Simulation summary

Task: estimate the PET-MAD-S 1.6 (machine-learned potential) result for lithium silver lead sulfide (LiAgPb<sub>2</sub>S<sub>3</sub>) (Cm).
Answer: volume 24.3 Å³/atom

Task: estimate the DFT-LDA result for Ga2PAs (Cm).
Answer: volume 20.9 Å³/atom

Task: estimate the SevenNet-l3i5 (machine-learned potential) result for Pb4BiSbBr2 (P-1).
Answer: volume 34.8 Å³/atom

Task: estimate the HSE06+D3 result for C<sub>7</sub>H<sub>4</sub>Br<sub>2</sub>O (P2<sub>1</sub>/m).
Answer: volume 13.3 Å³/atom
When it is measured, the volume is 12.96 Å³/atom (123 K, diffraction).

Q: What does GGA-PBEsol give for Os2Fe4GaSn (Amm2) (-1.2% biaxial strain in the (010) plane)?
A: The volume is 13.2 Å³/atom.

Task: estimate the HSE result for PbNa<sub>2</sub>SiSe<sub>4</sub> (I-42m).
Answer: volume 31.1 Å³/atom

Q: What does HISS give for C<sub>4</sub>H<sub>14</sub>I<sub>2</sub>CoN<sub>2</sub>O<sub>6</sub> (P2<sub>1</sub>/c)?
A: The volume is 13.2 Å³/atom.

Q: What does GGA-PBEsol give for MnCo<sub>2</sub>Ga<sub>3</sub> intermetallic (P4/mmm)?
A: The volume is 11.9 Å³/atom.